hcp Cu (P63/mmc), (10-10) surface, 8.7 Å film / LDA (remark: doubtful: it includes the strain energy of another functional's geometry) / γ_surf 1.8 J/m^2; vs lab value: Cu (Fm-3m): mean surface energy = 1.72 J/m² (polycrystal)
AgAlCl4 (C2/m), sheet, 1 layer / HSE06@PBE / E_vac − E_VBM 7.6 eV
Zn₂PI (R3m), nanosheet, 2-layer / PBE+D3(BJ) (remark: doubtful) / E_vac − E_VBM 3.9 eV
magnesium phosphide (Mg₃P₂) (P3̄m1), (0001) facet, 13.0 Å thin film / optB88-vdW / E_vac − E_VBM 4.0 eV
KPd₂O₃ (R3̄m), strontium at the potassium position (Sr_K), 1/8 substitution / GGA-PBEsol / substitutional energy -1.7 eV
Ni₂Al₅ (P6₃/mmc), neutral nickel monovacancy (V_Ni) (9-fold site), supercell of 28 atoms / LDA / DOS within ~0.4 eV of EF 0.380 states/eV per atom
TaWO₄ (Cmmm), (010) facet, 10.7 Å thin film / GGA-PBE / mean NN distance 1.982 angstrom / vertical distance between the film's topmost and bottommost nuclei 10.02 angstrom / closest atom–atom distance 1.890 angstrom
InGaN₂ (P3m1), (112̄0) facet, 10.0 Å thin film / HSE06@PBE / E_vac − E_CBM 4.3 eV
t-zirconia, (100) facet, 10.9 Å thin film / HSE03 (remark: doubtful: the cells may differ in a second way, such as a distortion that only some of them made, so their differences needn't come from the stated change) / theoretical minimum direct energy gap 4.885 eV; vs lab value: ZrO2 (tetragonal, P42/nmc): smallest direct gap = 5.87 eV (film, nanostructure, 5 nm layers in Al2O3 nanolaminate, Al2O3 absorption subtracted, optical transmission and reflection)
fcc ruthenium / GGA-PBE / mean atomic volume 14 Å³ per atom; vs lab value: Ru (P63/mmc): volume = 13.57 Å³/atom (diffraction)
carbon (C) (R3̄), (101̄1) facet, slab thickness 3.9 Å, H-passivated / r²SCAN / theoretical minimum direct energy gap 4.777 eV; vs lab value: bulk C (diamond, Fd-3m): smallest direct gap = 7.35 eV
1T-CrTe2 (P-3m1), sheet, 2 layers / rev-vdW-DF2 / net spin moment 0.8 μB per atom
SrCaF₄ (P4/mmm), yttrium at the calcium position (Y_Ca), 1/4 substitution / GGA-PBE / substitutional energy 1.9 eV
Sc₃In₂N₅ (C2/m) / GGA-PBEsol / cell length a 10.58 angstrom / cell parameter along the b axis 3.232 angstrom / lattice constant c 7.884 angstrom
MgZn5O6 (P3m1), S substituting for O (site 2 of 6), 1 in 18 / r²SCAN / theoretical largest Eg near the Fermi energy 1.425 eV / theoretical energy of the lowest unoccupied state relative to the highest occupied state 1.425 eV
YFeNi₃Pt (P6̄m2) / GGA-PBEsol / mean atomic volume 14 Å³ per atom
pyrite-type NiS2 (Pa-3), Co substituting for Ni, 1 in 8 / GGA-PBE / DOS within ~0.4 eV of EF 0.728 states/eV per atom
HfZrCN (P3m1), (11-20) surface, 9.6 Å film / r²SCAN / DOS within ~0.2 eV of EF 0.397 states/eV per atom
Cs₂InAlBr₄Cl₂ (I4/mmm) / GGA-PBEsol / theoretical minimum direct energy gap 2.585 eV
AuGaTe2 (P3m1) / PET-OMat-S (machine-learned potential) (remark: without LO-TO splitting) / highest optical phonon frequency at Γ 184 1/cm
TiSSe (P3m1), nanosheet, number of layers: 1 / LDA (remark: doubtful) / work function 5.6 eV
rock-salt InP (Fm-3m), neutral In vacancy, 32-atom cell, In-rich / GGA-PBEsol (remark: doubtful) / ΔEf 2.0 eV
HfSnS₄ (Imma) / GGA-PBEsol / bulk modulus B0 41 GPa
TiTaNbC3 (P3m1), neutral Ta-on-Nb antisite, 24-atom cell, from the pure elements / SevenNet-l3i5 (machine-learned potential) / ΔEf -0.3 eV
Li₂BiNbO₆ (R3̄), (112̄0) facet, 10.5 Å thin film / r²SCAN / E_vac − E_CBM 6.0 eV
W₃S₄Se₂ (Cm) / optB88-vdW / frequency of the lowest Γ-point optical mode (negative values denote imaginary frequencies) 101.3 1/cm
α-CsCl (Pm-3m), (110) surface, 14.4 Å film / HSE06@PBE / theoretical electronic band gap 5.7 eV; vs lab value: bulk CsCl (Pm-3m): band gap = 8.3 eV
ScInN₂ (C2/m), (010) facet, 4.8 Å thin film / LDA / work function 4.4 eV
Zr3Ag3In2 (Pmm2) / GGA-PBEsol / cell length a 4.999 angstrom / cell parameter along the b axis 6.302 angstrom / lattice constant c 5.059 angstrom
GeSiN2O (P21), (100) surface, 14.4 Å film / GGA-PBEsol / γ_surf 1.7 J/m^2
Ti2InC (P63/mmc), (11-20) surface, 4.7 Å film / GGA-PBEsol / mean NN distance 2.247 angstrom / vertical distance between the film's topmost and bottommost nuclei 3.179 angstrom / closest atom–atom distance 1.999 angstrom
Pt₂CuAl (P4/mmm) / WC / DOS within ~0.4 eV of EF 0.217 states/eV per atom